Computed values

| crystal | symmetry | case | functional | average volume per atom [Å³/atom] | experiment |
|---|---|---|---|---|---|
| Ag3 P1 Y1 | P4mm | - | TM | 19.1 | - |
| Ba1 O3 Ta1 | P4/mmm | - | DFT-HSE06 | 13.6 | - |
| Al1 N1 | Fm3̄m | biaxial ε∥ = +0.5%, (001) plane | vdW-DF3-opt1 | 8.4 | unstrained Al1 N1 (P63mc): volume = 10.43 Å³/atom (diffraction) |
| Mg1 Sc1 Y2 | P4mm | - | HSEsol | 27.9 | - |
| In1 Pd2 | R3m | - | r2SCAN+D3(BJ)-ATM | 17.0 | - |
| Ba2 Cu1 Mg1 | R3m | - | HISS | 43.6 | - |
| L12 Fe₃Ga | - | - | DFT-PBEsol | 11.6 | volume = 12.67 Å³/atom (diffraction) |
| La6As3P | Cm | +0.5% uniaxial strain along [100] | DFT-HSE06 | 33.4 | - |